Calculated properties

1. Al$_{2}$In$_{2}$SbAs$_{3}$ (space group Pm): PET-OMat-S (machine-learned potential) (remark: without LO-TO splitting) top zone-centre optical mode 338 1/cm
2. InN (indium mononitride): PET-MAD-S 1.6+D3(BJ) (machine-learned potential) lowest Γ-point phonon frequency excluding acoustic modes (imaginary reported as negative) 87.12 1/cm
3. Na3AgS2 (space group Ibam): SevenNet-l3i5 (machine-learned potential) cell volume per atom 23.7 Å³ per atom; vs experimental value: volume 23.06 Å³/atom (diffraction)
4. Ni$_{2}$YSi$_{2}$ (space group I4/mmm): PBEsol DOS near E$_{F}$ (about ±0.2 eV) 0.617 states/eV per atom, Voigt–Reuss–Hill shear modulus 74.95 GPa, isotropic Young's modulus in the Voigt–Reuss–Hill (VRH) scheme 192.5 GPa, elastic stiffness constant C$_{11}$ 250.2 GPa, elastic stiffness constant C$_{12}$ 71.25 GPa, elastic stiffness constant C$_{13}$ 114.7 GPa
5. Sn$_{2}$Cs$_{2}$BrCl$_{5}$ (space group I4/mmm): r2SCAN hole eff. mass (directional harmonic avg.) 0.090 m_e
6. VMo$_{2}$WTe$_{8}$ (space group Pm), under biaxial strain of +1% in the (001) plane: PBE+D3(BJ) theoretical bandgap energy 0.00 eV
7. Ge8SSe3Te4 (space group Pm), +2.4% uniaxial strain along [010], other dimensions held: rev-vdW-DF2 CBM effective mass 0.30 m_e
8. cubic perovskite rubidium tin triiodide: PBE+SOC Voigt–Reuss–Hill shear modulus 6.65 GPa, isotropic Young's modulus in the Voigt–Reuss–Hill (VRH) scheme 17.35 GPa, elastic stiffness constant C$_{11}$ 35.26 GPa, elastic stiffness constant C$_{12}$ 4.48 GPa, elastic stiffness constant C$_{44}$ 3.49 GPa, ν (Hill average) 0.304
9. ZnCNi$_{3}$ (space group Pm-3m): PBE cell volume per atom 10.7 Å³ per atom
10. Al$_{2}$In$_{4}$N$_{5}$P (space group Cm), biaxially strained by +3.6% in the (001) plane, cell otherwise fixed: r2SCAN+rVV10 DOS near E$_{F}$ (about ±0.4 eV) 0.054 states/eV per atom
11. stannite ZnCu$_{2}$GeTe$_{4}$, under biaxial strain of +0.5% in the (001) plane: r2SCAN strain perpendicular to the (001) plane -0.573 %
12. rhombohedral LaOF (space group R-3m): SevenNet-0 (machine-learned potential) ΔE$_{f}$ -3.88 eV atom⁻¹; vs experimental value: formation enthalpy -1211 kJ/mol (powder, 298 K, oxide melt drop solution calorimetry)